Calculated properties

Measurements on SrSb2O6 (P-31m) find a volume of 14.35 Å³/atom (294 K, diffraction).
Task: estimate the DFT (LDA) result for PbSb2O6-type SrSb2O6 (P-31m).
Answer: average volume per atom 14.4 Å³/atom

Q: What does DFT-PBEsol give for ordered GaSb0.25As0.75 (P-43m)?
A: The average volume per atom is 24.1 Å³/atom.

In the lab, BaSnO3 (Pm-3m) at ambient pressure shows a volume of 13.87 Å³/atom (diffraction).
Q: What does PET-OMAD-S (machine-learned potential) give for cubic barium stannate (under 20 GPa)?
A: The average volume per atom is 12.6 Å³/atom.

Q: What does DFT-PBEsol give for ZnSnO2 (I-42d)?
A: The average volume per atom is 15.2 Å³/atom.